Simulation summary

an estimate of Ce³⁺'s light (PBEsol ΔSCF and a learned potential's force constants) gives rhombohedral YOF (R-3m) an estimated Ce³⁺ Stokes shift of 0.12 eV and an est. emission FWHM per band (Ce³⁺ doublet, 300 K) of 149 meV.